Simulation summary

Compound & Space group & Case & Method & Remark & Cell volume per atom [Å³ per atom] & experimental value \\
\hline
MoSi2-type TaNi₂ & - & P = 10 GPa & PET-MAD-S 1.6 (machine-learned potential) & - & 12.3 & TaNi2 (I4/mmm) at ambient pressure: volume 13.11 Å³/atom (diffraction) \\
In₂NP & P-6m2 & - & LDA & - & 20.1 & - \\
GST124 & R-3m & - & LDA & - & 28.8 & - \\
LiInAsCl & P-6m2 & - & PET-MAD-S 1.6 (machine-learned potential) & - & 27.3 & - \\
WMoSSe₃ & P3m1 & - & GFN1-xTB (tight binding) & - & 18.8 & - \\
ZrBeSi & P6₃/mmc & under biaxial strain of -1.5% in the (10-10) plane & CHGNet 0.3.0 (machine-learned potential) & - & 14.6 & - \\
cesium scandium molybdate & P-3m1 & -1% axial strain in the [1-100] direction & r²SCAN & - & 19.8 & - \\
h-BN-type magnesium oxide & - & P = 8 GPa & rigid-ion Morse (force field) & - & 10.7 & MgO (Fm-3m) at ambient pressure: volume 9.35 Å³/atom (300 K, diffraction) \\
TaWMoAs₃ & P3m1 & - & GGA-PBE & - & 16.8 & - \\
Zr₃Cu₄Ge₂ & P-62m & +2% axial strain in the [1-100] direction & PET-MAD-S 1.6 (machine-learned potential) & - & 15.9 & - \\
CdPTe₃ & C2/m & -0.75% axial strain in the [100] direction & PBE+D3(BJ) & - & 29.8 & - \\
MgGe₂WO₅ & P3m1 & P = 0.5 GPa & rVV10 & - & 14.3 & - \\
trigonal tellurium & P3₁21 & P = 4.5 GPa & PBE+D3(BJ) & - & 29.1 & Te (P3121) at ambient pressure: volume 33.99 Å³/atom (diffraction) \\
BeZn₃S₄ & P3m1 & under biaxial strain of +1% in the (11-20) plane & r²SCAN & - & 18.5 & - \\
Ni₄InGaZn₂ & Pmmm & - & GGA-PBE & - & 13.2 & - \\
Hf4ZrSe10 & P-3m1 & +2.4% biaxial strain in the (0001) plane & MACE-MPA-0+D3(BJ) (machine-learned potential) & - & 25.1 & - \\
zirconium dioxide & Pbcn & - & LDA+U & doubtful: it relaxed to a cell whose proportions differ from the given one's by over 8% & 10.9 & ZrO2 (P21/c): volume 11.73 Å³/atom (298 K, diffraction) \\
Bi₃Se₄Br & C2/m & -0.8% axial strain in the [010] direction & SevenNet-l3i5+D3(BJ) (machine-learned potential) & - & 28.2 & - \\
Ba₄InNbO₈ & C2/m & under biaxial strain of +1% in the (100) plane & MACE-MPA-0 (machine-learned potential) & - & 17.5 & - \\
Mg₃CTe & Pm-3m & under biaxial strain of +2.4% in the (001) plane & LDA & - & 17.8 & - \\
Na₂TaNbO₆ & C2 & - & GGA-PBE & - & 13.9 & - \\
Sn₃Si₄C₅Ge₂ & Cm & under biaxial strain of -2.4% in the (001) plane & GGA-PBEsol & - & 14.6 & - \\
Sn4SSe3 & Pmm2 & - & rev-vdW-DF2 & - & 26.8 & - \\
AlB3P4 & Pmm2 & - & GFN1-xTB (tight binding) & - & 18.5 & - \\